Ac₂HfN₂S₂ [I4/mmm] (uniaxially strained by +3% along [001], zero transverse strain) was studied in r2SCAN, where its electron effective mass equals 0.42 m_0.

Within PET-OMat-S (machine-learned potential), U2NiCdSn2 [P-6m2] is found to have a polycrystalline shear modulus in the Voigt-Reuss-Hill approximation of 37.17 GPa, a polycrystalline Young's modulus (Hill) of 96.99 GPa, a c11 of 133.2 GPa, a c12 of 88.09 GPa, a c13 of 52.20 GPa and a c33 of 109.0 GPa.

LaPbO₂Br [I4mm] was studied in PBEsol, where its formation energy equals -2.4 eV/atom.

Within r2SCAN, MgZrCu4 [F-43m] is found to have an average DOS within approximately ±0.2 eV of the Fermi level of 0.408 states/eV per atom.

ordered Cd₀.₂₅Hg₀.₅Zn₀.₂₅S [C2] was studied in r2SCAN, where its energy relative to the ordered I4̄2m structure equals -0.998 meV atom⁻¹.

Fe₅Ni₄Si₃ [Imm2] (Imm2 site ordering, fraction of unlike pairs = 50%) was studied in PBEsol, where its magnetic moment equals 0.8 μ_B/atom.

KCaTa₂O₆ [Fm3̄m] (keeping the KBaTa₂O₆ lattice) was studied in MACE-MPA-0 (machine-learned potential), where its bulk modulus equals 142 GPa.

Within B3LYP, Li₂CdSiTe₄ [I4̄2m] (ε_[001] = -1.5%, uniaxial) is found to have a calculated Eg (direct) of 2.413 eV.

Within rVV10, fcc Ar [Fm3̄m] (at 4 GPa) is found to have an average volume per atom of 25 Å^3/atom.

W₂GaC [R3m] (keeping the Nb₂GaC lattice) was studied in PBEsol, where its calculated band gap equals 0.0 eV.

Cs2MgPb [Cmcm] was studied in PBEsol, where its formation energy equals -0.1 eV/atom.

ScNb2O6 [P21] (+1% uniaxial strain along [100]) was studied in PBEsol, where its average DOS within approximately ±0.4 eV of the Fermi level equals 0.396 states/eV per atom, its strain energy Es equals 0.492 meV atom⁻¹ and its axial stress under uniaxial loading (tensile positive) equals 1.498 GPa.

YGaCl6 [Fm-3m] was studied in PBEsol, where its average volume per atom equals 30 Å^3/atom.

Hf₃FeCo₂ [P3̄m1] (+2.25% shear deformation between [112̄0] and [11̄00]) was studied in PBEsol+DMFT, where its highest long-lived on-site d-electron moment in the paramagnetic (PM) phase equals 0.512 μB, its largest equal-time local magnetic moment of any d shell equals 1.684 μB and its quasiparticle mass enhancement factor m*/mb equals 1.698.

Sn₃PbO₈ [Pm] (-2% biaxial strain parallel to (001)) was studied in LDA, where its calculated band gap equals 0.5 eV.

YB₆ [Pm3̄m] (+1% biaxial strain parallel to (110)) was studied in MVS, where its average DOS within approximately ±0.2 eV of the Fermi level equals 0.116 states/eV per atom.

NiCoSi [P4/nmm] (on the lattice of RuCoSi) was studied in r2SCAN, where its average DOS within approximately ±0.2 eV of the Fermi level equals 0.718 states/eV per atom, its spin polarisation near the Fermi level equals -74.47 % and its largest on-site spin moment equals 1.021 μB.

Pb₄Si₇C [Pm] was studied in optB88-vdW (remark: doubtful: it includes the strain energy of another functional's geometry), where its formation energy equals 0.4 eV/atom.

Nb₇Co₆ mu phase was studied in GAM, where its average volume per atom equals 14 Å^3/atom.

IrGe [P21/c] was studied in optB88-vdW (remark: doubtful: it includes the strain energy of another functional's geometry), where its formation energy equals 0.0 eV/atom. In experiments on IrGe (Pnma), the formation enthalpy is -66.2 kJ/mol (by direct synthesis calorimetry).

Cu₂ZnSiS₃Te [Amm2] (Cm site ordering, fraction of unlike pairs = 42%) was studied in r2SCAN (remark: doubtful: it includes the strain energy of another functional's geometry), where its formation energy equals -0.5 eV/atom.

HfWO₅ [C2/m] (Cm site ordering, fraction of unlike pairs = 71%) was studied in r2SCAN (remark: doubtful), where its energy relative to the ordered Pm structure equals -44.42 meV atom⁻¹.

Pb₂SiGe₂ [Cm] (uniaxially strained by +2% along [100], zero transverse strain) was studied in PBEsol, where its calculated band gap equals 0.0 eV.

MgLa₂ZrO₆ [R3̄] was studied in MACE-MPA-0 (machine-learned potential) (remark: without LO-TO splitting), where its highest-frequency Γ mode without LO–TO splitting equals 669 cm-1.

AlBPSb [Pm] (-3% biaxial strain in the (001) plane) was studied in SCAN, where its power reflection coefficient at 589 nm equals 33.36 %, its index of refraction n for 589 nm light equals 3.655, its extinction coefficient at 589 nm equals 0.521, its index of refraction n for 193 nm light equals 1.555 and its extinction coefficient at 193 nm equals 2.845.

Rh5Pt3 [I-4m2] (on the lattice of Co5Pt3) was studied in PBEsol, where its calculated band gap equals 0.0 eV.

PtCo₃Ga₄ [R3] was studied in PBEsol, where its average DOS within approximately ±0.2 eV of the Fermi level equals 0.801 states/eV per atom, its spin polarisation near the Fermi level equals -11.66 % and its largest on-site spin moment equals 0.391 μB.

Mg₂IrZnO₆ [R3] was studied in r2SCAN, where its lattice parameter a equals 5.131 Å, its c-axis length equals 13.75 Å, its density equals 6.392 g/cm^3, its average nearest-neighbor distance equals 1.964 Å, its minimum first-shell distance around Ir equals 1.931 Å and its maximum first-shell Ir–neighbour separation r_max equals 1.969 Å.

Within DD-PBE0, Tl2ZnF4 [I4/mmm] is found to have a calculated Eg (direct) of 5.832 eV.

Zr4PbSiN2 [P2/m] was studied in HSE06, where its bulk modulus equals 153 GPa.

Within r2SCAN, hexagonal WSi₂ [P6₂22] (ε_[11̄00] = +0.8%, uniaxial) is found to have an avg. transverse strain εT of -0.156 %.

Sn₃Sb₂Se₆ [P3̄1m] was studied in rev-vdW-DF2 (remark: doubtful: it includes the strain energy of another functional's geometry), where its formation energy equals -0.3 eV/atom.